{"formula": "Li11Si6As5Te22", "sg": "C2", "xc": "HSE", "calculated E_g (direct) [eV]": 1.57}
{"formula": "NbLaO4", "sg": "I41/amd", "xc": "HSE", "calculated E_g (direct) [eV]": 5.84, "observed": "NbLaO4 (monoclinic fergusonite, C2/c): band gap 4.35 eV (powder, UV-vis diffuse reflectance)"}
{"formula": "CdRb2F4", "sg": "I4/mmm", "xc": "HSE", "calculated E_g (direct) [eV]": 7.10}
{"formula": "CaNbO4H", "sg": "Pc", "xc": "HSE", "calculated E_g (direct) [eV]": 4.29}
{"formula": "CsTlCuI3", "sg": "Cmcm", "case": "no spin", "xc": "r2SCAN+rVV10", "calculated E_g (direct) [eV]": 2.68}
{"formula": "SnSr4S5", "sg": "I4/mmm", "xc": "HSE", "calculated E_g (direct) [eV]": 1.16, "mass per unit volume [g/cm^3]": 3.88, "energy above the convex hull of competing phases [meV per atom]": 27}
{"formula": "SrMg2F6", "sg": "P-31m", "xc": "HSE", "calculated E_g (direct) [eV]": 9.48}
{"formula": "PbLa2S4", "sg": "I-42d", "xc": "HSE", "calculated E_g (direct) [eV]": 3.07}
{"formula": "LaLuW2N6", "sg": "Pc", "xc": "HSE", "calculated E_g (direct) [eV]": 1.80, "calculated electronic band gap E_g with SOC included [eV]": 1.80}
{"formula": "PtK2C2", "sg": "P-3m1", "xc": "HSE", "calculated E_g (direct) [eV]": 1.66}
{"formula": "SnCaBa", "sg": "Pnma", "xc": "HSE", "calculated E_g (direct) [eV]": 0.68}
{"formula": "Li2ZnF4", "sg": "Cmmm", "xc": "HSE", "calculated E_g (direct) [eV]": 7.62}
{"formula": "ThMgCu2Se4", "sg": "Pm", "xc": "r²SCAN", "calculated E_g (direct) [eV]": 1.36}
{"formula": "BiTlSe2", "sg": "R-3m", "xc": "HSE", "calculated E_g (direct) [eV]": 0.50, "calculated electronic band gap E_g with SOC included [eV]": 0.12}
{"formula": "RhGaO3", "sg": "R-3", "xc": "HSE", "calculated E_g (direct) [eV]": 3.39}
{"formula": "TaLaON2 perovskite", "sg": "Imma", "xc": "HSE", "calculated E_g (direct) [eV]": 1.48, "observed": "TaLaON2 (alloy, Imma): band gap 2.0 eV (optical measurement)"}